Simulation summary

YNb4C5 [C2/m] was studied in r2SCAN meta-GGA, where its net spin moment equals 0.00 μB per atom. CdAlSbSe [R3m] was studied in an optimally tuned hybrid (PBE-based, with a spin-orbit correction), where its calculated lowest direct band gap minus fundamental band gap from the optimally tuned hybrid equals 0.00 eV. GaSiSe [R-3m] was studied in r2SCAN+rVV10, where its barrier height for layer gliding equals 1.54 meV/Å^2. Within r2SCAN meta-GGA, the (1 1 1) face of Ir6ZnGa4Al [P4mm] is found to have a surface formation energy of 1.81 J/m². Ta2W2Pt [P4/nmm] was studied in revTPSS, where its net spin moment equals 0.00 μB per atom. The (10-11) face of ordered Hf0.75Zr2.25O [R32] was studied in r2SCAN meta-GGA, where its surface formation energy equals 2.01 J/m². In4B9N13 [P-3m1] was studied in r2SCAN meta-GGA, where its calculated density equals 3.94 g/cm³, its formation energy ΔEcp relative to the most competing phases equals 99 meV atom⁻¹ and its cohesive energy Ec equals 5.79 eV per atom. Cs7GeAs7S15 [P1] was studied in r2SCAN+rVV10, where its G-modulus equals 5 GPa and its elastic modulus equals 14 GPa. NaTaN2 [Pna21] was studied in r2SCAN+rVV10, where its compression modulus equals 73 GPa. CaFe3Ga2 [P6/mmm] was studied in r2SCAN meta-GGA, where its compression modulus equals 96 GPa. HgGa2O4 [Pnma] was studied in r2SCAN meta-GGA, where its calculated density equals 8.07 g/cm³, its formation energy ΔEcp relative to the most competing phases equals 30 meV atom⁻¹ and its cohesive energy Ec equals 4.04 eV per atom. The (010) surface of SrCaSiO4 [Pnma] was studied in r2SCAN meta-GGA, where its surface formation energy equals 1.01 J/m². SrZn2Si2 [I4/mmm] was studied in r2SCAN meta-GGA, where its formation enthalpy equals -0.36 eV per atom. Within r2SCAN meta-GGA, KZr2N2Se2 [R-3m] is found to have a compression modulus of 86 GPa. SrCaCdF6 [Imm2] was studied in r2SCAN meta-GGA, where its formation enthalpy equals -3.65 eV per atom. HfTi3O8 [C222] was studied in HSE06 hybrid DFT, where its calculated band-gap energy equals 3.81 eV. MgBe2Te3 [Cmc21] (start: r²SCAN, carriers: holes) was studied in G₀W₀@r2SCAN, where its minimum directional hole effective mass (G₀W₀) equals 0.44 mₑ, its G₀W₀ quasiparticle hole mass in the direction of largest mass equals 0.88 mₑ, its assured m*_DOS,h (G₀W₀) equals 0.56 mₑ, its G₀W₀ valence-band complexity factor equals 0.9 and its assured hole complexity factor (G0W0) equals 0.9. Within r2SCAN+D4, W2MoS6 [Cmcm] is found to have a calculated density of 6.65 g/cm³ and a formation energy ΔEcp relative to the most competing phases of -3 meV atom⁻¹. Within HSE06 hybrid DFT, ordered In0.5Ga0.5N [P-4m2] is found to have a calculated band-gap energy of 0.80 eV. Measurements on In0.5Ga0.5N (alloy, wurtzite, P63mc) find a band gap of 1.75 eV (film, 295 K, optical absorption). Ba2La3Al2O9 [I4/mmm] was studied in r2SCAN meta-GGA, where its formation enthalpy equals -3.32 eV per atom. Ni10Pt6SiTe31 [P3m1] was studied in r2SCAN meta-GGA, where its mean atomic volume equals 24.3 A^3/atom. A B-for-Si substitution (BSi) in CsLuSi4Te10 [I-4] was studied in the study of a defect (r2SCAN, against HSE06's band edges), where its formation energy of the dopant with the Fermi level at midgap equals 0.97 eV. ilmenite-type ZnTiO3 [R-3] was studied in r2SCAN+U+rVV10, where its formation enthalpy equals -2.67 eV per atom. Measurements on it find a formation enthalpy of -309.1 kcal/mol (298 K). Within r2SCAN meta-GGA, the (2 0 1) face of NiPd3Hg4 [P4/mmm] (slab: large) is found to have a r2SCAN-calculated hydrogen adsorption energy ΔE_H of -0.30 eV, a r2SCAN-calculated oxygen adsorption energy ΔE_O of 1.22 eV and a hydrogen adsorption energy minus oxygen adsorption energy with the r2SCAN meta-GGA functional of -1.52 eV. Within GGA-PBEsol, LuPa3N4 [P4/nmm] is found to have a G-modulus of 102 GPa and an elastic modulus of 266 GPa. MgBe6N4 [P-3m1] was studied in HSE06 hybrid DFT, where its calculated smallest direct gap equals 1.32 eV. Within r2SCAN meta-GGA, BeGa2SiN4 [I-4] is found to have a calculated density of 4.96 g/cm³, a formation energy ΔEcp relative to the most competing phases of 28 meV atom⁻¹ and a cohesive energy Ec of 5.16 eV per atom. NaAl5Ge [P4/nmm] was studied in r2SCAN+rVV10, where its net spin moment equals 0.00 μB per atom. Within r2SCAN+rVV10, Y5Ge3 [P63/mcm] is found to have a net spin moment of 0.00 μB per atom. Interstitial C in Ti7Ta5Pd16 [P4/mmm] was studied in r2SCAN meta-GGA, where its binding energy Eb of one inserted C atom equals 1.11 eV and its V(host + one C atom) − V(host) equals 7.4 Å³. Bi3SbTe6 [R-3m] was studied in r2SCAN+rVV10, where its net spin moment equals 0.00 μB per atom. Within r2SCAN+rVV10, La5Ga2Si2O4Cl2 [P-4m2] is found to have a net spin moment of 0.00 μB per atom.